| Compound | Symmetry | System | Theory | Result | measured |
|---|---|---|---|---|---|
| Al2N10 | R-3m | - | DD-r2SCANH | calculated band gap 5.74 eV | - |
| GeSe3Tl | P1 | - | r2SCAN | E_form -0.36 eV atom⁻¹ | - |
| Au5FGe3 | P1 | - | r2SCAN | E_form -0.30 eV atom⁻¹ | - |
| O8Os3Ti | Immm | - | r2SCAN | volume 10.7 Å³ per atom | - |
| Mn2O4Si | Fddd | - | HSE06 | average altermagnetic spin splitting (HSE06) 0.174 eV | - |
| Cu4(SO4)Te | P4/n | - | r2SCAN+rVV10 | volume 13.8 Å³ per atom | - |
| AlNi4Si3 | P-6m2 | - | r2SCAN | volume 11.8 Å³ per atom | - |
| orthorhombic I | - | - | the RPA on formation and cohesion (on r2SCAN's orbitals) | cohesive energy in the random-phase approximation 1.18 eV atom⁻¹; E_f (RPA) 0.00 eV atom⁻¹ | cohesive energy 1.11 eV per atom (orthorhombic) |
| BaGa2GeTe5 | Pc | - | r2SCAN | ρ 5.16 g/cm³; energy relative to the most stable decomposition products 185 meV/atom; cohesive energy 3.12 eV atom⁻¹; N(EF) 0.04 per eV per atom | - |
| Co2FeMnSi4Y2 | P-4m2 | - | r2SCAN | volume 14.9 Å³ per atom | - |
| BaMgS2 | Fdd2 | - | r2SCANh | calculated direct gap Eg^dir 4.13 eV; ρ 3.44 g/cm³ | - |
| AuGd2PdSe5 | P2_1/c | - | r2SCAN+rVV10 | ρ 8.56 g/cm³; energy relative to the most stable decomposition products 100 meV/atom; cohesive energy 4.59 eV atom⁻¹; N(EF) 0.14 per eV per atom | - |
| LiO4V2 spinel | - | - | PBEsol | magnetic moment per atom 0.00 μ_B/atom | - |
| GeSe6Si2 | P2_1/c | - | r2SCAN+rVV10 | magnetic moment per atom 0.00 μ_B/atom | - |
| GeRh4Zn3 | Im-3m | - | r2SCAN | elastic shear modulus 92 GPa; tensile modulus 240 GPa | - |
| Nb4O17Tc2 | P321 | - | r2SCAN | ρ 3.90 g/cm³; energy relative to the most stable decomposition products -11 meV/atom; cohesive energy 6.05 eV atom⁻¹ | - |
| Fe23O25 | P-1 | - | r2SCAN+U | bulk modulus B 170 GPa | Fe0.92O (alloy, NaCl structure (B1), Fm-3m): bulk modulus 147 GPa (298 K, isothermal, hydrostatic in neon, pressure derivative fixed at 4, x-ray diffraction compression) |
| CoS6TiW2 | Cmcm | - | r2SCAN+rVV10 | E_form -0.95 eV atom⁻¹ | - |
| FeFr2NiO4 | P2_1/m | - | r2SCAN+U | maximum on-site magnetic moment 3.61 μB; magnetic polarization J 0.00 T; energy by which FM order is favored over the best competing order -379 meV per magnetic atom | - |
| Co3GaGe2Zr3 | P-62m | - | r2SCAN | elastic shear modulus 89 GPa; tensile modulus 222 GPa | - |
| FeHfNi4 | F-43m | - | r2SCAN | maximum on-site magnetic moment 3.23 μB; magnetic polarization J 0.65 T; absolute DOS spin polarization at EF 17 %; energy by which FM order is favored over the best competing order 153 meV per magnetic atom | - |
| 1T-TiS2 | P-3m1 | - | rev-vdW-DF2 | magnetic moment per atom 0.00 μ_B/atom | - |
| O4Zn5 | P3m1 | - | r2SCAN | ρ 5.84 g/cm³; energy relative to the most stable decomposition products 30 meV/atom; cohesive energy 3.50 eV atom⁻¹; N(EF) 0.05 per eV per atom | - |
| (10-12)-oriented As2MnZr surface | P-3m1 | - | r2SCAN | surface energy σ 0.74 J/m^2 | - |
| NbS6V | Pm | - | r2SCAN+rVV10 | ρ 3.76 g/cm³; energy relative to the most stable decomposition products 29 meV/atom; cohesive energy 4.64 eV atom⁻¹ | - |
| Au2Ca2O3 | Cmcm | - | r2SCAN | ρ 7.63 g/cm³; energy relative to the most stable decomposition products 110 meV/atom; cohesive energy 4.63 eV atom⁻¹ | - |
| 1T-Se2Ti | P-3m1 | - | r2SCAN+D4 | calculated band gap 0.00 eV | band gap 0.07 eV (1T, normal state (1x1x1), 300 K, earlier equilibrium experiments) |
| AgCMo6 | P4mm | - | r2SCAN | volume 14.6 Å³ per atom | - |
| α-Cu3O8V2 | - | - | PBEsol+DMFT at 600 K, paramagnetic | maximum instantaneous local moment along a single axis (DMFT) 0.96 μB; maximum persistent local magnetic moment along one axis in the paramagnetic state (DMFT) 0.88 μB | - |
| CsPbSe4V | P2_13 | no spin | r2SCAN+rVV10 | volume 33.0 Å³ per atom | - |
| GeSc2 | Cmcm | - | r2SCAN | volume 20.8 Å³ per atom | - |
| In3SnO6 | R-3 | - | r2SCAN | magnetic moment per atom 0.00 μ_B/atom | - |